Computed values

Q: What does DFT (PBE) give for Ta2ZnSn (#47) (-0.8% biaxial strain in the (001) plane)?
A: The mean density of states in a window of roughly ±0.2 eV centred on E_F is 0.536 states/eV per atom, the ΔE vs. the undeformed cell is 2.343 meV per atom and the direction-averaged in-plane stress σ_ip (positive for tension) is -2.559 GPa.

Q: What does DFT (LDA) give for Li2Mg3As2Te (#123)?
A: The mean density of states in a window of roughly ±0.2 eV centred on E_F is 0.257 states/eV per atom.

Task: estimate the DFT (PBEsol) result for Ti2TaW3 (#156) (+0.8% biaxial strain in the (0001) plane).
Answer: mean density of states in a window of roughly ±0.2 eV centred on E_F 1.075 states/eV per atom, ΔE vs. the undeformed cell 1.974 meV per atom and direction-averaged in-plane stress σ_ip (positive for tension) 2.801 GPa

Q: What does DFT (LDA) give for Hg2Sb2O5 (#164)?
A: The mean density of states in a window of roughly ±0.2 eV centred on E_F is 0.184 states/eV per atom.

Task: estimate the r2SCAN+rVV10 result for AuAlO2 (#107) (at 8 GPa).
Answer: mean density of states in a window of roughly ±0.2 eV centred on E_F 0.363 states/eV per atom and average Fermi velocity 3.368 10⁵ m/s

Task: estimate the r2SCAN+rVV10 result for RuNiCu3 (#107).
Answer: mean density of states in a window of roughly ±0.2 eV centred on E_F 0.966 states/eV per atom

Q: What does DFT (PBEsol) give for Cu2Cd2N (#123)?
A: The mean density of states in a window of roughly ±0.2 eV centred on E_F is 0.356 states/eV per atom.

Task: estimate the vdW-DF result for SnHgSeTe (#6) (+1.6% biaxial strain in the (100) plane, other dimensions held) (remark: doubtful: the k-mesh, or the interpolation on it, may be too coarse).
Answer: mean density of states in a window of roughly ±0.2 eV centred on E_F 0.372 states/eV per atom

Task: estimate the DFT (PBEsol) result for TiTa (#65) (-1.5% uniaxial strain along [100]).
Answer: mean density of states in a window of roughly ±0.2 eV centred on E_F 1.705 states/eV per atom, average Fermi velocity 3.645 10⁵ m/s, ΔE vs. the undeformed cell 0.886 meV per atom and uniaxial stress (tension positive) -1.292 GPa

Task: estimate the PBE+SOC result for BaAl4 (I4/mmm) (at 4 GPa).
Answer: mean density of states in a window of roughly ±0.2 eV centred on E_F 0.254 states/eV per atom

Q: What does DFT (PBEsol) give for MoAg (Cmmm) (-1.2% uniaxial strain along [100])?
A: The mean density of states in a window of roughly ±0.2 eV centred on E_F is 0.649 states/eV per atom, the average Fermi velocity is 5.898 10⁵ m/s, the ΔE vs. the undeformed cell is 0.118 meV per atom and the uniaxial stress (tension positive) is -0.364 GPa.

Q: What does DFT (r2SCAN) give for MnAu2 (#139) (at 10 GPa)?
A: The mean density of states in a window of roughly ±0.2 eV centred on E_F is 0.262 states/eV per atom, the average Fermi velocity is 9.692 10⁵ m/s, the spin polarization near E_F is 2.81 % and the maximum spin magnetic moment on a single atom is 3.938 Bohr magnetons.
Measurements on MnAu2 (I4/mmm) at ambient pressure find an ordered moment of 3.5 μB (for Mn).